First-principles data

According to PET-OMAD-S (machine-learned potential), Al2MoNbTi [P-1] (uniaxial strain ε = -1% along [001]) has a volume of 16 Å³ per atom. At the DFT-r2SCAN level, AlZr3O [Cmcm] ((001) plane strained biaxially by +0.5%) shows a volume of 17 Å³ per atom. According to DFT-PBEsol, Ag4LaLi3 [R-3m] has a volume of 19 Å³ per atom. At the PET-OMAD-S (machine-learned potential) level, PdCs2Se2 [Immm] shows a volume of 31 Å³ per atom. According to DFT-r2SCAN, Al2MoTi3 [P4/mmm] (at 4 GPa) has a volume of 16 Å³ per atom. According to MACE-MPA-0 (machine-learned potential), IrCr5 [P4/mmm] has a volume of 12 Å³ per atom. According to SevenNet-0 (machine-learned potential), D019 Fe3Ge [P6_3/mmc] ((0001) plane strained biaxially by -3.6%) has a volume of 11 Å³ per atom. Experimentally, unstrained Fe3Ge (P63/mmc) has a volume of 12.21 Å³/atom (diffraction). At the DFT-r2SCAN level, Rh2Mo [I4/mmm] shows a volume of 14 Å³ per atom.